β-cobalt aluminide, -1% uniaxial strain along [001]
functional: SevenNet-l3i5 (machine-learned potential)
mean atomic volume: 11.6 Å^3/atom

NaAlSi (space group P4/nmm)
functional: r2SCAN meta-GGA
mean atomic volume: 20.6 Å^3/atom
lab value: volume 21.03 Å³/atom (diffraction)

antiperovskite Sc3InN
functional: DFT-LDA
mean atomic volume: 16.7 Å^3/atom
lab value: volume 17.60 Å³/atom (diffraction)

B2 TiRu, +0.5% biaxial strain in the (001) plane
functional: DFT (PBE)
mean atomic volume: 14.7 Å^3/atom
lab value: unstrained TiRu (Pm-3m): volume 14.42 Å³/atom (diffraction)

TaSi3C4 (space group P3m1)
functional: PET-OMAD-S (machine-learned potential)
mean atomic volume: 11.3 Å^3/atom

Föppl-structure lithium peroxide, at 6 GPa
functional: DFT (PBE)
mean atomic volume: 7.7 Å^3/atom
lab value: LiO (P63/mmc) at ambient pressure: volume 8.47 Å³/atom (diffraction)

Al2Ti (space group Immm)
functional: EAM (force field)
remark: doubtful: it relaxed to a cell whose proportions differ from the given one's by over 8%
mean atomic volume: 17.3 Å^3/atom
lab value: Al2Ti (Cmmm): volume 16.09 Å³/atom (diffraction)

fcc Ir (space group Fm-3m)
functional: GFN1-xTB (tight binding)
mean atomic volume: 15.2 Å^3/atom
lab value: volume 14.15 Å³/atom (diffraction)

AgAl3 (space group Pm-3m)
functional: DFT (PBEsol)
mean atomic volume: 16.4 Å^3/atom

Be3CdTe4 (space group P-43m)
functional: DFT (PBEsol)
mean atomic volume: 25.0 Å^3/atom

scheelite-type barium molybdate, at 12 GPa
functional: DFT-LDA
mean atomic volume: 13.8 Å^3/atom
lab value: BaMoO4 (I41/a) at ambient pressure: volume 16.67 Å³/atom (298 K, diffraction)

NiCoSi2 (space group P4/mmm)
functional: DFT-LDA
mean atomic volume: 10.5 Å^3/atom